PBE gives neutral P_{i} in Al2As6Ga5P (#160) (periodic cell with 42 atoms) a displacement d_max of the most displaced host atom of 0.819 Å.

PBEsol predicts that B2GaN6Sc3 (#8) (remark: doubtful) has an electron effective mass m* of 0.83 mₑ.

PBE predicts that Al2As4Ga3InN2 (#8) has a density of states N(E) averaged over approximately EF ± 0.4 eV of 0.070 states/eV per atom and an energy relative to the composition-weighted average of InGa3Al2N6 and InGa3Al2As6 in their Cm forms of 176.6 meV atom⁻¹.

r2SCAN predicts that ordered Sn0.5Ge0.5O2 (#65) has an a of 6.437 Å, a unit-cell parameter b of 6.551 Å, a cell length c of 3.050 Å, a volumetric mass density of 6.593 g cm⁻³, an average distance from each atom to its closest neighbor of 1.924 Å and an average distance from Ge to its 6 nearest neighbors of 1.920 Å.

LDA gives the (010) surface of In3P2As (Imm2) (18.9 Å film) a CBM depth below vacuum of 4.7 eV.

PET-MAD-S 1.6+D3(BJ) (machine-learned potential) gives Zn4Te3S (P-43m) a volume of 26 Å³ per atom.

r2SCAN+SOC predicts that the (10-10) surface plane of SZr (#194) (film thickness 11.6 Å) (remark: doubtful: it includes the strain energy of another functional's geometry) has a surface energy γ of 1.2 J/m².

PBEsol gives half-Heusler CuMgSn a volume of 19 Å³ per atom. When it is measured, the volume is 20.09 Å³/atom (diffraction).

PBE+D3 predicts that neutral Ge_{i} in GeO8SiSn2 (#5) (24-atom host supercell, chemical potentials taken from the elemental phases) has a formation energy of 0.7 eV.

r2SCAN+D3(BJ) gives a two-dimensional (2D) nanosheet of 1T-Se2Ti (4 layers thick) an average distance from each atom to its closest neighbor of 2.547 Å, a z_max − z_min of the atomic positions of 21.23 Å and an average spacing between neighboring layers of 6.059 Å.

PBE predicts that S substituting for N (next to 3 Ta and 3 V) in TaNbVN3 (P3m1) (1 in 12) has a density of states N(E) averaged over approximately EF ± 0.4 eV of 0.179 states/eV per atom.

PBEsol+D3 gives 4H-CSi a heat of formation of -0.3 eV/atom. In the lab, it shows a formation enthalpy of -66.6 kJ/mol, or -0.345 eV/atom (4H).